Computed values

In₂Te (C2/m, no. 12), -1.5% (001) biaxial strain
functional: DFT-HSE06
calculated bandgap: 0.00 eV

Mo₃SSe₄Te (Cm, no. 8), -1.2% (100) biaxial strain
functional: HSE06+D3(BJ)
calculated bandgap: 1.32 eV

FrGaO₂ (I-42d, no. 122), -2.4% (001) biaxial strain
functional: r2SCAN+D3(BJ)-ATM
remark: without LO-TO splitting
highest optical phonon frequency at Γ: 846 cm^-1

VRuGe (P-6m2, no. 187)
functional: DFT (LDA)
density of electronic states g(E) within roughly 0.2 eV on either side of the Fermi level: 0.727 states/eV per atom
average band velocity magnitude at EF: 4.061 10⁵ m/s

cubic calcium fluoride
functional: r2SCAN+D3(BJ)
calculated Eg (direct): 8.240 eV
experiment: smallest direct gap = 12.1 eV (far-UV reflectance)

wurtzite CdTe (P63mc), +2% biaxial strain in the (11-20) plane
functional: DFT-PBEsol
lowest ω_opt(Γ) (< 0 if imaginary): 29.21 cm^-1

CuIn5S4Se4 (P-42m)
functional: PET-OMat-S (machine-learned potential)
remark: without LO-TO splitting
highest optical phonon frequency at Γ: 301 cm^-1

ordered Mg₀.₅Hg₀.₅S (R3m, no. 160), at 2 GPa
functional: LMBJ
calculated Eg (direct): 1.868 eV

TaW5Rh2 (P-4m2)
functional: r2SCAN+SOC
remark: doubtful: it includes the strain energy of another functional's geometry
formation energy per atom: 0.02 eV/atom

NaLaRuH₆ (F-43m, no. 216), applied [001]–[110] shear of +6.75%
functional: DFT-HSE06
calculated Eg (direct): 3.854 eV

quaternary Heusler MnCoNiSn (F-43m)
functional: PBEsol+SOC
density of electronic states g(E) within roughly 0.2 eV on either side of the Fermi level: 0.842 states/eV per atom
highest spin magnetic moment among all atomic sites: 3.444 μB
highest atom-resolved orbital moment mL in absolute value: 0.054 μB

YAl₂Ge₂ (P-3m1, no. 164)
functional: MS2
density of electronic states g(E) within roughly 0.2 eV on either side of the Fermi level: 0.318 states/eV per atom

NbIrTiAl (F-43m)
functional: optB88-vdW
remark: not the ground state
density of electronic states g(E) within roughly 0.2 eV on either side of the Fermi level: 0.981 states/eV per atom
average band velocity magnitude at EF: 2.417 10⁵ m/s
spin polarisation near the Fermi level: -3.17 %
highest spin magnetic moment among all atomic sites: 1.233 μB

double perovskite strontium aluminum tantalate
functional: HSE06+BSE
lowest direct exciton binding energy: 0.748 eV
refractive index at 589 nm including excitonic effects: 2.135

Cs₂SrCdCl₆ (Fm-3m, no. 225)
functional: DFT-HSE06
remark: doubtful
hole conductivity effective mass (directional harmonic mean): 1.899 m0

Cd₂SnSiAs₄ (I-42m, no. 121)
functional: vdW-DF-cx
density of electronic states g(E) within roughly 0.2 eV on either side of the Fermi level: 0.118 states/eV per atom

ordered Sc₀.₅Al₀.₅N (P3m1, no. 156), at 2.5 GPa
functional: DFT-PBEsol
remark: without LO-TO splitting
highest optical phonon frequency at Γ: 671 cm^-1

HfTi₂V₆Mn₃ (Immm, no. 71), under biaxial strain of -3.6% in the (001) plane, other dimensions fixed
functional: DFT-HSE06
calculated bandgap: 0.00 eV

Al₃PAs₂ (I-4m2, no. 119), at 2 GPa
functional: DFT-PBEsol
calculated Eg (direct): 1.679 eV

BaCu₂AlS₄ (I-42m, no. 121)
functional: DFT-r2SCAN
formation energy per atom: -1.14 eV/atom

Mg₂Zn₃S₂Te₃ (R3m, no. 160)
functional: AM05
calculated Eg (direct): 0.680 eV

BaNaAuF6 (C2)
functional: HSE03
lowest ω_opt(Γ) (< 0 if imaginary): 32.87 cm^-1

TiNbRu₆ (P4/mmm, no. 123)
functional: PET-MAD-S 1.6 (machine-learned potential)
lowest ω_opt(Γ) (< 0 if imaginary): 118.4 cm^-1

SrZn₂Pd₃ (P6/mmm, no. 191)
functional: optB88-vdW
density of electronic states g(E) within roughly 0.4 eV on either side of the Fermi level: 0.316 states/eV per atom
highest Γ-point phonon frequency of the simulation cell: 240.1 cm^-1

Sc₂Y (I4/mmm, no. 139)
functional: DFT-r2SCAN
ab-plane ρ × λ: 9.897 10⁻¹⁶ Ω m²
ρλ figure of merit for c-axis transport: 14.71 10⁻¹⁶ Ω m²

rock-salt ZrC (Fm-3m), +2% uniaxial strain along [111]
functional: rSCAN
volume per atom: 13.2 Å³ per atom
experiment: unstrained ZrC (Fm-3m): volume = 12.98 Å³/atom (298 K, diffraction)

ZrW₃Ge₂ (I4mm, no. 107)
functional: PET-MAD-S 1.6 (machine-learned potential)
remark: doubtful: it relaxed to a cell whose proportions differ from the given one's by over 8%
formation energy per atom: 0.01 eV/atom

ordered Mg₀.₅Cd₀.₅Se (R3m, no. 160)
functional: PBEsol on HSE06 bands + spin-orbit coupling
orientation-averaged electron mobility at 300 K: 419.3 cm²/Vs
μe,ab (300 K): 424.2 cm²/Vs
electron mobility μe in the c direction at 300 K: 409.5 cm²/Vs
electron mobility μe in the loading direction at T = 300 K: 409.5 cm²/Vs
mean transverse electron mobility (⊥ to the loading axis, 300 K): 424.2 cm²/Vs
300 K hole mobility μp, avg. over crystal directions: 37.28 cm²/Vs

AlB₂N₃ (I-4m2, no. 119), -0.5% (001) biaxial strain
functional: PET-OMat-S (machine-learned potential)
volume per atom: 7.3 Å³ per atom

KMg₂Cd₂P₃ (R-3m, no. 166)
functional: r2SCAN+rVV10
formation energy per atom: -0.56 eV/atom

Li₅InO₄ (P2/m, no. 10)
functional: SevenNet-l3i5 (machine-learned potential)
bulk elastic modulus: 93 GPa

FrScO₂ (P6₃/mmc, no. 194)
functional: DFT-r2SCAN
static k value: 33.0